First-principles data

orthorhombic Ge1 Ni2 Si1 in Pmc2₁, +2.4% biaxial strain in the (001) plane, other dimensions held / rev-vdW-DF2 / density of states within about 0.2 eV of the Fermi level: 0.335 states/eV per atom / energy relative to the unstrained cell: 12.63 meV/atom / mean in-plane stress, positive in tension: 6.602 GPa
trigonal Cd1 Pb1 Te2 in P3m1 / TPSS (remark: doubtful) / hole mass (harmonic mean over directions): 0.519 m_e
orthorhombic Bi1 Cu1 S2 in Pnma, +3% uniaxial strain along [100] / DFT-PBE / hole mass (harmonic mean over directions): 2.932 m_e / energy relative to the unstrained cell: 3.640 meV/atom / uniaxial stress, positive in tension: 1.810 GPa
hexagonal N3 Nb2 Ta1 in P6̄m2 / DFT (LDA) (remark: doubtful) / density of states within about 0.2 eV of the Fermi level: 0.095 states/eV per atom
GaAlPSb in R3m / DFT-PBE / lattice constant a: 4.133 Å / lattice constant c: 20.38 Å / density: 4.121 g/cm³ / mean distance to the nearest neighbour: 2.467 Å / shortest distance from Sb to its first shell of neighbours: 2.598 Å / longest distance from Sb to its first shell of neighbours: 2.692 Å
tetragonal nickel monoselenide (NiSe) in P4₂/mmc / DFT (LDA) (remark: doubtful: the average over energy may be far from the value at the Fermi level itself, and can even change the other way) / density of states within about 0.2 eV of the Fermi level: 0.685 states/eV per atom
cubic Ba1 Ca1 Hf2 O6 in Fm3̄m / MACE-MPA-0 (machine-learned potential) / energy of formation: -3.46 eV/atom
rhombohedral Ge3 Sn1 in R3m, -0.5% biaxial strain in the (0001) plane / LAK / calculated band gap: 0.00 eV
orthorhombic Bi1 Ge2 S8 Sb3 in C222 / DFT-r2SCAN / calculated band gap: 0.00 eV
orthorhombic Al3 Co1 Cu2 in Fmm2 / DFT-PBE / density of states within about 0.2 eV of the Fermi level: 0.488 states/eV per atom
rutile iridium(IV) oxide, -3% uniaxial strain along [110], other dimensions held / PET-OMat-S (machine-learned potential) / lowest optical phonon at the zone centre (negative if imaginary): 165.7 cm⁻¹
Mn2SSe in P3m1, +1.6% biaxial strain in the (10-10) plane / WC (remark: not the ground state; doubtful) / density of states within about 0.2 eV of the Fermi level: 0.373 states/eV per atom / spin polarisation near the Fermi level: -38.84 %
Ag2AlBZrO6 in R3m / SCAN / calculated smallest direct gap: 1.558 eV
half-Heusler MnPtSn, +2% biaxial strain in the (111) plane / LAK / density of states within about 0.2 eV of the Fermi level: 0.471 states/eV per atom / mean Fermi velocity: 7.197 10⁵ m/s / spin polarisation near the Fermi level: -13.49 % / largest spin moment on one atom: 4.036 μB; vs experiment: unstrained MnPtSn (cubic half-Heusler, F-43m): ordered moment 3.52 μB (for Mn, 2 K, powder neutron diffraction)
hexagonal F3 Li1 Nb1 in P6₃/mmc / DFT-r2SCAN / energy of formation: -2.21 eV/atom
tetragonal Al2 Ir1 in P4/mmm, +1.5% uniaxial strain along [110] / revPBE / calculated band gap: 0.00 eV